Simulation summary

K5Sr2Bi3 (space group I4/mmm), on the lattice of K5Sr2Sb3 / PBE0 / calculated energy band gap: 1.16 eV
Ba2SrZr2SnO9 (space group P3m1, No. 156), 4 GPa / PBE / a-axis length: 5.886 angstrom / lattice parameter c: 7.199 angstrom / ρ: 6.207 g/cm^3 / average nearest-neighbor distance ⟨dNN⟩: 2.244 angstrom / shortest bond length from O to its first coordination sphere: 2.067 angstrom / longest O–neighbour distance in the first coordination sphere: 2.091 angstrom
TaNbN2 (space group Pmm2, No. 25) / r²SCAN / volume: 10.8 Å³/atom
Pb2SnTiO6 (space group Pmm2, No. 25) / PBEsol / average electron effective mass: 0.60 m0
Ba4As3 (space group I-43d, No. 220), uniaxial strain ∥ [001]: -4.5% / PBEsol / calculated energy band gap: 0.00 eV
PbAl2ZrO6 (space group R32, No. 155) / LDA / calculated Eg (direct): 2.823 eV
molybdenum (space group P6_3/mmc, No. 194) / PBEsol / density of states within about 0.2 eV of the Fermi energy: 1.301 states/eV per atom
Cs2Zn3ZrF12 (space group R-3m, No. 166), ε_biax = +1.2% in the (0001) plane / LDA / volume: 16.3 Å³/atom
In3PAs2 (space group P3m1, No. 156), uniaxial [0001] strain of +2%, laterally clamped / PBE / average nearest-neighbor distance ⟨dNN⟩: 2.648 angstrom / shortest bond length from As to its first coordination sphere: 2.673 angstrom / longest As–neighbour distance in the first coordination sphere: 2.713 angstrom
germanium dioxide (space group Pccn, No. 56), ε_biax = +3% in the (001) plane / rigid-ion Morse (force field) / volume: 17.2 Å³/atom; vs lab value: unstrained GeO2 (P42/mnm): volume 9.22 Å³/atom (diffraction)
TiVO4 (space group I-4m2), started as F222 / PBE / ρ: 3.970 g/cm^3 / average nearest-neighbor distance ⟨dNN⟩: 1.929 angstrom / a-axis length: 3.771 angstrom / lattice parameter c: 9.576 angstrom / smallest separation between any vanadium atom and another atom: 1.922 angstrom
Mn3AlB6O15 (space group R3, No. 146) / PBE+U / volume: 11.6 Å³/atom
SnGa4Se7 (space group Pc, No. 7) / PBEsol / average electron effective mass: 0.25 m0
Pb4CdSnTe6 (space group P-3m1) / PBE / heat of formation: -0.37 eV/atom
wurtzite GaAs (space group P63mc) / GW (G₀W₀@PBE) / calculated Eg (direct): 0.915 eV; vs lab value: GaAs (zincblende, F-43m): band gap 1.4 eV
Hf2WVO8 (space group C2/m, No. 12), -3% biaxial strain in (001), no Poisson relaxation / PBE / average nearest-neighbor distance ⟨dNN⟩: 1.973 angstrom / shortest bond length from W to its first coordination sphere: 1.945 angstrom / longest W–neighbour distance in the first coordination sphere: 1.964 angstrom
Sn2BiTaO6 (space group R-3, No. 148) / PBEsol / volume: 14.4 Å³/atom
PbZnS2 (space group R3m, No. 160) / PBE / directional harmonic mean hole mass ⟨1/mh*⟩⁻¹: 0.562 m0
GeSi2 (space group C2/c, No. 15), ε_biax = -1.2% in the (001) plane / GFN1-xTB (tight binding) / volume: 22.4 Å³/atom
CdI2-type magnesium bromide, ε_biax = -1% in the (0001) plane / PET-OMat-S+D3(BJ) (machine-learned potential) / E(ε) − E(0): 1.330 meV/atom / average in-plane stress (tensile positive): -0.817 GPa
Cs2Fe2As2O9 (space group P-1, No. 2) / PBE+U / a-axis length: 5.249 angstrom / cell parameter along the b axis: 7.527 angstrom / lattice parameter c: 8.455 angstrom
CaSe2 (space group I4/mmm, No. 139) / r²SCAN / volume: 27.6 Å³/atom
natrite (sodium carbonate), +3% biaxial strain in (001), no Poisson relaxation / mBJ (remark: doubtful) / average electron effective mass: 4.18 m0
Sr2HfTiO6 (space group Amm2) / r²SCAN (remark: doubtful) / directional harmonic mean hole mass ⟨1/mh*⟩⁻¹: 1.309 m0